γ-Nb4N3 [I4/mmm] by r2SCAN → shear modulus 156 GPa, elastic modulus (E) 398 GPa
CaCu5-type ThNi5(11-22) surface by r2SCAN → vacuum work function 3.91 eV
cubic radium iodide [Fm-3m] by r2SCAN → magnetization M 0.00 Bohr magnetons per atom
chalcopyrite copper aluminum diselenide [I-42d] by r²SCAN+rVV10 → computed bandgap 1.52 eV [expt.: band gap 2.67 eV (chalcopyrite, 298 K)]
K3Au7 [Cmmm], no spin by r2SCAN → density 9.33 g/cm³, E_coh per atom 2.96 eV per atom, DOS(E_F) 0.208 per eV per atom
orthorhombic Ti2CuSi4 [Cmcm] by r2SCAN → formation enthalpy -0.49 eV per atom
rhombohedral CaTi(BO3)2 [R-3] by r2SCAN → computed bandgap 3.56 eV
orthorhombic Sr2AuIn5(130) surface [Cmcm] by r2SCAN → γ_surf 0.58 J m⁻²
Ti2ZnAl [P4/mmm], (110) surface by r2SCAN → vacuum work function 3.96 eV
rhombohedral Li2MnTeO6 [R3] by r²SCAN+U → density 5.17 g/cm³, signed distance to the hull of all other phases (positive above) 73 meV atom⁻¹
hexagonal AgZn3 [P-6m2] by r2SCAN → atomic volume 15.0 A^3/atom
rhombohedral CaAgF3 [R3c] by r2SCAN → bulk modulus B_0 62 GPa
silicon by diffusion Monte Carlo on cohesion (with LDA's fixed nodes) → E_coh (DMC) 4.63 eV per atom [expt.: cohesive energy 109 kcal/mol (298 K)]
hexagonal Hf2Ta2Al3(11-20) surface [P6/mmm] by r2SCAN → γ_surf 2.15 J m⁻²
trigonal Ir3Si2(11-20) surface [P-3m1] by r2SCAN → γ_surf 2.33 J m⁻²
orthorhombic KCaAsO4 [Cmcm] by AFQMC on cohesion (against r²SCAN) → cohesive energy correction ΔE_coh from AFQMC -0.01 eV per atom
half-Heusler LiAlSi by HSE06 → computed direct band gap 2.29 eV
triclinic arsenic pentasulfide [P-1] by HSE06 → computed bandgap 2.42 eV [expt.: As2S5 (amorphous): optical gap 2.2 eV (optical absorption edge)]
Nb4AlC3 MAX phase by r2SCAN → shear modulus 154 GPa, elastic modulus (E) 376 GPa [expt.: shear modulus 127 GPa, Young's modulus 306 GPa (413 MAX phase)]
Sc2Rh5BeB2 [P4/mbm] by r2SCAN → bulk modulus B_0 209 GPa
rhombohedral BiSc(BO3)2 [R-3] by r²SCAN, harmonic → r2SCAN-calculated lowest optical vibrational frequency at Γ (minus sign for imaginary modes) 116 cm⁻¹, highest zone-centre mode frequency from r²SCAN, neglecting LO–TO splitting 1241 cm⁻¹, lowest r2SCAN vibrational frequency among modes that double the unit cell (negative for an imaginary mode) 33 cm⁻¹, r2SCAN imaginary soft-mode frequency (most negative value, 0 if none) 0 cm⁻¹, maximum phonon energy ħω_max (r²SCAN) 1354 cm⁻¹, first moment of the normalized r2SCAN phonon density of states 497 cm⁻¹
Na2La2PtO6 [C2] by HSE06 → computed direct band gap 3.84 eV
triclinic SiAsS [P-1] by r²SCAN+rVV10 → shear modulus 13 GPa, elastic modulus (E) 34 GPa
tetragonal Ti4Al3 [I4/mmm] by r²SCAN+rVV10 → density 3.97 g/cm³, signed distance to the hull of all other phases (positive above) 18 meV atom⁻¹, E_coh per atom 4.80 eV per atom, DOS(E_F) 0.71 per eV per atom
Mg6MnO8 [Fm-3m], (100) surface by r2SCAN → γ_surf 1.14 J m⁻²
D019 Fe3Sn [P63/mmc] by r2SCAN → shear modulus 52 GPa, elastic modulus (E) 136 GPa
Pd7Sn [Fm-3m] by r2SCAN → magnetization M 0.00 Bohr magnetons per atom
monoclinic Na2CuF4 [P21/c] by r²SCAN+U → formation enthalpy -2.54 eV per atom
CaPtGe [Pnma] by r2SCAN → computed bandgap 0.00 eV
Sr2SF2 [P-3m1] by AFQMC on cohesion (against r²SCAN) → cohesive energy correction ΔE_coh from AFQMC -0.06 eV per atom
rhombohedral LiSbTeO6 [R3] by r2SCAN → magnetization M 0.00 Bohr magnetons per atom
CaFeSi2O6 [C2/c] by r²SCAN+U → net magnetisation per magnetic atom with non-collinear spins allowed 0.00 Bohr magnetons